compound & space group & system & theory & remark & result & measured \\
\hline
monoclinic NbMoS$_{2}$Se$_{2}$ & C2/m & - & MS1 & doubtful: it includes the strain energy of another functional's geometry & formation energy per atom -0.82 eV/atom & - \\
CoPt2Ge4 & C2/m & (010) surface, 8.3 Å film & rev-vdW-DF2 & doubtful: it includes the strain energy of another functional's geometry & specific surface energy 1.49 J m-2 & - \\
(010) monoclinic CsPdBr$_{3}$ surface & C2/m & 21.4 Å film & mBEEF & - & E$_{vac}$ − E$_{VBM}$ 6.67 eV & - \\
CaTi2O4-type magnesium aluminate & - & - & r2SCAN & - & Hill-averaged shear modulus G$_{H}$ 137.5 GPa; isotropic Young's modulus in the Voigt–Reuss–Hill (VRH) scheme 341.7 GPa; ν (Hill average) 0.243; polycrystalline longitudinal sound velocity 10.09 km/s; polycrystalline transverse sound velocity 5.880 km/s; Debye temperature (elastic) 952.0 K & MgAl2O4 (Fd-3m): shear modulus = 106 GPa (294 K, impulse excitation of vibration), Debye temperature = 863 K (298 K, from elastic constants); MgAl2O4 (spinel, Fd-3m): Young's modulus = 237.9 GPa (ceramic, about 5% porosity), Poisson's ratio = 0.26 (polycrystal), longitudinal speed of sound = 9.794 km/s (single crystal, 298 K, natural spinel disordered by heat treatment, isotropic average from single-crystal elastic constants, resonant ultrasound), transverse speed of sound = 5.522 km/s (single crystal, 298 K, natural spinel disordered by heat treatment, isotropic average from single-crystal elastic constants, resonant ultrasound) \\
Mn4FeNi5 & P4/mmm & (101) surface, 10.7 Å film & PBEsol & doubtful & spin polarisation of the electronic states near the Fermi level -34.71 % & - \\
Mg2LaAg & F-43m & Y substituting for La, 1 in 8 & PET-OMat-S (machine-learned potential) & - & substitution energy 0.07 eV & - \\
(010) orthorhombic Sc$_{6}$PtCu$_{5}$ surface & Cmmm & 20.5 Å film & r2SCAN & - & workfunction 3.56 eV & - \\
rhombohedral Zr$_{3}$NbC$_{2}$N$_{2}$ & R$\bar{3}$m & neutral Zr-site vacancy (next to 3 C and 3 N), 32-atom cell, from the pure elements & r2SCAN & - & formation energy 4.63 eV & - \\